DFT results

crystal & symmetry & case & functional & remark & result & experiment \\
\hline
ZnCuSr$_{2}$O$_{4}$ & P4/mmm & +2% biaxial strain in the (001) plane & DFT-LDA & - & density of states within about 0.2 eV of the Fermi energy 0.094 states/eV per atom & - \\
NiCu$_{5}$Pt$_{2}$ & I4/mmm & +2% biaxial strain in the (100) plane & PET-OMAD-S (machine-learned potential) & - & energy difference ΔE with respect to the unstrained lattice 9.132 meV per atom; average in-plane stress (tensile positive) 5.868 GPa & - \\
ordered CaGe$_{0.5}$Si$_{0.5}$N$_{2}$ & I$\bar{4}$ & - & r2SCAN+D3(BJ) & - & ε(0) 14.1 & - \\
BaCu2GeSe4 & I222 & +1.5% biaxial strain in the (001) plane, other dimensions held & PET-MAD-S 1.6+D3(BJ) (machine-learned potential) & - & energy difference ΔE with respect to the unstrained lattice 3.254 meV per atom; average in-plane stress (tensile positive) 1.330 GPa & - \\
La4Ti4SiGeO18 & Cm & - & GGA-PBEsol & doubtful & m$_{h}$* (harmonic average over directions) 2.782 m₀ & - \\
D022 Pt$_{3}$V & - & +1% biaxial strain in the (100) plane & GGA-PBEsol & - & wavenumber of the lowest-lying optical phonon at the Brillouin zone centre (negative if imaginary) 110.8 cm^-1 & - \\
K2LiYI6 & R3 & - & WC & doubtful & electron effective mass 1.84 m₀ & - \\
Pt2Mo-type Ni$_{2}$Mo & - & - & vdW-DF-cx & - & V/N 12.0 Å^3/atom & - \\
In$_{3}$CuCo & P3m1 & +1% biaxial strain in the (11-20) plane & r2SCAN meta-GGA & - & lattice constant a 4.452 Å; cell parameter along the c axis 5.377 Å; crystallographic density D$_{x}$ 8.478 g cm⁻³; mean nearest-neighbour distance 2.635 Å; shortest bond length from Cu to its first coordination sphere 2.658 Å; distance from copper to the furthest atom in its first coordination sphere 2.996 Å & - \\
In4NPAs2 & R3m & -1% uniaxial strain along [1-100] & r2SCAN meta-GGA & - & mean ε$_{trans}$ 0.315 % & - \\
Ga2TeS & P-3m1 & +2.25% shear strain between [1-100] and [0001] & GW (G0W0 from PBEsol) & - & calculated bandgap 1.51 eV & - \\
WFe2ScN & P4/mmm & - & optB88-vdW & doubtful: it includes the strain energy of another functional's geometry & formation energy -0.22 eV atom⁻¹ & - \\
Pd$_{2}$HfAl & P4/mmm & - & GGA-PBEsol & - & wavenumber of the lowest-lying optical phonon at the Brillouin zone centre (negative if imaginary) 109.8 cm^-1 & - \\
MgCuAgSiTe$_{4}$ & I$\bar{4}$ & - & HSE06 hybrid DFT & - & calculated E$_{g}$ (direct) 1.510 eV; m$_{h}$* (harmonic average over directions) 0.296 m₀ & - \\
scheelite calcium tungsten oxide & - & -1% uniaxial strain along [001] & optB88-vdW & - & energy difference ΔE with respect to the unstrained lattice 0.456 meV per atom; axial stress under uniaxial loading (tensile positive) -1.111 GPa & - \\
BiKO$_{2}$ & C2/c & +2% biaxial strain in the (010) plane & HSE06 hybrid DFT & - & calculated E$_{g}$ (direct) 2.692 eV & - \\
Ga$_{3}$Ir$_{3}$TiHf$_{2}$Mg$_{3}$ & Imm2 & +2.4% biaxial strain in the (001) plane & vdW-DF2 & - & V/N 17.2 Å^3/atom & - \\
IrPd$_{5}$Mo$_{2}$ & Amm2 & - & HSE06 hybrid DFT & - & calculated bandgap 0.00 eV & - \\
Zn$_{4}$CaO$_{5}$ & C2/m & - & GGA-PBEsol & - & calculated bandgap 1.42 eV & - \\
Y$_{3}$Mg$_{5}$ & I4/mmm & - & PET-OMAD-S (machine-learned potential) & - & C$_{44}$ 37.09 GPa; Poisson's ratio (Hill) 0.292; polycrystalline P-wave velocity 4.509 km/s; aggregate shear-wave velocity V$_{S}$ 2.444 km/s; elastic-constant Debye temperature T$_{D}$ 276.4 K & - \\
AlAu$_{4}$ & I4/m & - & PET-OMAD-S (machine-learned potential) & - & formation energy -0.22 eV atom⁻¹ & - \\
GaTaO4 & Cmmm & +1% uniaxial strain along [010] & HSE06 hybrid DFT & - & calculated bandgap 3.66 eV & unstrained GaTaO4 (P2/c): band gap = 4.61 eV (powder, diffuse reflectance) \\
In2AlGaS2Se2 & Pm & - & r2SCAN+D3(BJ) & - & electron effective mass 0.20 m₀ & - \\
CdZn3O4 & P3m1 & - & r2SCAN meta-GGA & - & crystallographic density D$_{x}$ 6.042 g cm⁻³; mean nearest-neighbour distance 1.984 Å; lattice constant a 3.290 Å; cell parameter along the c axis 10.92 Å; mean distance between the oxygen site and the 4 closest atoms 2.030 Å & - \\